1. B5N2As3 in No. 160, 3 GPa: PBEsol (remark: without LO-TO splitting) highest-frequency Γ mode without LO–TO splitting 1099 cm-1
2. InAlSe2Te in No. 8, +1.6% biaxial (001) strain at constant perpendicular cell length: HSE06+D3(BJ) (remark: doubtful: the gap is so narrow that the bands may be crossed or inverted) theoretical VBM–CBM gap 0.09 eV
3. TiSiO4 in Pmc21: PBEsol low-frequency dielectric constant 10.4; vs lab value: Ti0.5Si0.5O2 (alloy): static permittivity 23 (sol-gel film calcined at 600 C, 0.5 kHz to 13 MHz, approximate)
4. Ru3PdAl4 in No. 47: HSE06 theoretical VBM–CBM gap 0.00 eV
5. Ca4ZnO5 in No. 79: HSE06 theoretical VBM–CBM gap 4.87 eV
6. Hf2ZrGa3Al6 in Fmmm: r2SCAN+SOC volume 17.1 Å³/atom
7. ordered In0.5Ga0.5AsO4 in No. 71: MACE-MPA-0 (machine-learned potential) volume 10.9 Å³/atom
8. Hf2AgIn in No. 123: HISS volume 20.5 Å³/atom
9. α-quartz silicon dioxide in No. 154, 12 GPa: rVV10 theoretical Eg^dir 6.521 eV; vs lab value: SiO2 (P42/mnm) at ambient pressure: optical gap 8.75 eV (single crystal, 290 K, optical absorption threshold)
10. ordered SnZnS0.5Se1.5 in No. 160: HISS+SOC theoretical VBM–CBM gap 1.03 eV
11. PtAl6Si2 in P-62m: rVV10 enthalpy of formation -0.20 eV atom⁻¹
12. BaCdIn3 in No. 119: r²SCAN enthalpy of formation -0.49 eV atom⁻¹